We ran hybrid DFT (HSE06) on SrCaAlNbO6 (space group F-43m) and found that its density is 4.972 g/cm³, its average nearest-neighbor distance ⟨dNN⟩ is 2.068 Å, its lattice parameter a is 7.714 Å, its mean Sr–neighbor distance (12 nearest neighbors) is 2.728 Å and its mean Ca–neighbor distance (12 nearest neighbors) is 2.728 Å.
When HgAuBi2As2 (mercury gold bismuth arsenide) (space group Pm, no. 6) is calculated with DFT-PBEsol, the lowest ω_opt(Γ) (< 0 if imaginary) is 45.24 1/cm.
We ran r²SCAN+D3(BJ)-ATM on BaCaLa2O5 (barium calcium lanthanum oxide) (space group Immm, no. 71) and found that its ΔHf is -3.31 eV/atom.
We ran hybrid DFT (HSE06) on AgHg2GaS4 (silver mercury gallium sulfide) (space group I-42m, no. 121) (biaxial ε∥ = +2%, (001) plane) and found that its calculated minimum direct band gap is 1.156 eV, its energy difference ΔE with respect to the unstrained lattice is 3.137 meV per atom and its direction-averaged in-plane stress σip (positive for tension) is 1.043 GPa.
When Ba2SrMg2As4 (barium strontium magnesium arsenide) (space group C2/m, no. 12) is calculated with DFT-PBEsol, the lowest ω_opt(Γ) (< 0 if imaginary) is 75.17 1/cm.
When ZrPd (space group P4/nmm) (on the lattice of TaPd) is calculated with AM05, the density of electronic states g(E) within roughly 0.2 eV on either side of the Fermi level is 0.787 states/eV per atom.
We ran DFT (r2SCAN) on Ge9C (space group R3m, no. 160) (+1.6% strain along [0001], no Poisson relaxation) (remark: without LO-TO splitting) and found that its highest Γ-point phonon frequency is 621 1/cm.
We ran r²SCAN-L on Mg2CdZnO4 (space group R3m) and found that its volume per atom is 10.4 Å³/atom.
When monoclinic AlNbO4 is calculated with DD-RSH-CAM, the calculated minimum direct band gap is 6.950 eV.
We ran DFT-PBEsol on intermetallic VMnIrNi (space group Pmmm, no. 47) ([100] axis strained uniaxially by -2%) (remark: doubtful) and found that its density of electronic states g(E) within roughly 0.2 eV on either side of the Fermi level is 0.741 states/eV per atom, its mean carrier speed at the Fermi energy is 3.482 10⁵ m/s, its degree of spin polarisation around EF is -0.41 %, its maximum local spin moment is 1.828 μB, its energy difference ΔE with respect to the unstrained lattice is 3.351 meV per atom and its stress along the uniaxial loading direction (positive for tension) is -4.537 GPa.
We ran DFT-PBEsol on intermetallic IrRuCuAl (space group F-43m, no. 216) and found that its ΔHf is -0.21 eV/atom.
When Sn2Ge3Si3 (space group Amm2) is calculated with SevenNet-0 (machine-learned potential), the bulk elastic modulus is 59 GPa.
When WHf3S8 (tungsten hafnium sulfide) (space group P-6m2, no. 187) is calculated with HSE06+D3(BJ) (remark: without LO-TO splitting), the highest Γ-point phonon frequency is 427 1/cm.
When Pb2AlTaO6 (lead aluminum tantalum oxide) (space group Fm-3m, no. 225) is calculated with DFT (LDA), the ΔHf is -2.54 eV/atom.
When BaSnF4 (barium tin fluoride) (space group P4/mmm, no. 123) is calculated with SevenNet-l3i5 (machine-learned potential), the volume per atom is 18.7 Å³/atom.
We ran HSE06+D3(BJ) on TiF (titanium fluoride) (space group R-3m, no. 166) (at a pressure of 1.5 GPa) (remark: without LO-TO splitting) and found that its highest Γ-point phonon frequency is 576 1/cm.
When intermetallic W2IrNi (space group P4/mmm, no. 123) is calculated with DFT (r2SCAN), the volume per atom is 14.1 Å³/atom.
We ran SevenNet-l3i5 (machine-learned potential) on MgNbZnNi (space group F-43m) (remark: without LO-TO splitting) and found that its highest Γ-point phonon frequency is 280 1/cm.
When NaTlS2 (sodium thallium sulfide) (space group R-3m, no. 166) is calculated with DFT-PBEsol, the lowest ω_opt(Γ) (< 0 if imaginary) is 106.6 1/cm, the mean phonon thermal conductivity κph at a temperature of 300 K is 1.395 W/(m·K), the 300 K lattice thermal conductivity (LTC) transverse to the c axis is 1.621 W/(m·K), the phonon thermal conductivity along the c-axis at 300 K is 0.943 W/(m·K) and the orientation-averaged phonon thermal conductivity at 300 K for isotopically pure material is 1.396 W/(m·K).
We ran DFT-PBEsol on Sr3Al2As4 (space group C2/c) (remark: doubtful) and found that its mean clamped-ion dielectric constant is 9.605 and its mean long-wavelength refractive index is 3.099.
When ZnIn2 (space group I4/mcm) is calculated with DFT (r2SCAN), the lowest ω_opt(Γ) (< 0 if imaginary) is 49.27 1/cm.
We ran optB88-vdW on 2H-WSe2 (space group P63/mmc) and found that its volume per atom is 21.5 Å³/atom. In the lab, WSe2 (P63/mmc) shows a volume of 20.26 Å³/atom (diffraction).
When Fr2LuAgBr6 (francium lutetium silver bromide) (space group Fm-3m, no. 225) (+1.5% strain along [110], no Poisson relaxation) is calculated with DFT (r2SCAN) (remark: without LO-TO splitting), the highest Γ-point phonon frequency is 179 1/cm.
We ran SevenNet-0 (machine-learned potential) on Sc2Ti3Ir (space group R-3m) (remark: doubtful: it relaxed to a cell whose proportions differ from the given one's by over 8%) and found that its C44 is 30.04 GPa, its Hill-averaged Poisson ratio is 0.430, its polycrystalline longitudinal sound velocity is 4.831 km s⁻¹, its polycrystalline transverse sound velocity is 1.696 km s⁻¹ and its Debye temperature (elastic) is 216.9 K.
When intermetallic AgInAu2 (space group Pmm2, no. 25) is calculated with hybrid DFT (HSE06) (remark: without LO-TO splitting), the highest Γ-point phonon frequency is 142 1/cm.
We ran PET-OMAD-S (machine-learned potential) on Ti4BN3 (space group R-3m) and found that its modulus of rigidity (Hill average) is 138.7 GPa, its VRH-averaged elastic modulus E is 348.1 GPa, its C11 is 407.1 GPa, its C12 is 150.4 GPa, its C13 is 162.2 GPa and its C33 is 367.0 GPa.
We ran DFT (r2SCAN) on SrAu2MgGe (strontium gold magnesium germanide) (space group Imm2, no. 44) and found that its volume per atom is 22.2 Å³/atom.
We ran DFT (r2SCAN) on CaWO4 (space group I41/a) (+2% uniaxial strain along [001]) (remark: without LO-TO splitting) and found that its highest Γ-point phonon frequency is 925 1/cm. In experiments on unstrained CaWO4 (I41/a), the highest zone-centre phonon is 910 cm⁻¹ (spontaneous Raman).
When intermetallic HfPt4 (space group I4/m, no. 87) (cell parameters taken from VPt4) is calculated with DFT (r2SCAN), the density of electronic states g(E) within roughly 0.2 eV on either side of the Fermi level is 0.850 states/eV per atom.
We ran hybrid DFT (HSE06) on intermetallic NbAgCo4 (space group F-43m, no. 216) and found that its calculated bandgap energy is 0.00 eV.
When intermetallic Pd2AgSn (space group P4/mmm, no. 123) is calculated with DFT (r2SCAN) (remark: doubtful), the mean carrier speed at the Fermi energy is 7.118 10⁵ m/s.
When In5NP2As2 (space group R3m, no. 160) (biaxial ε∥ = -1.6%, (0001) plane) is calculated with r²SCAN50, the calculated minimum direct band gap is 1.359 eV, the energy difference ΔE with respect to the unstrained lattice is 6.417 meV per atom and the direction-averaged in-plane stress σip (positive for tension) is -2.803 GPa.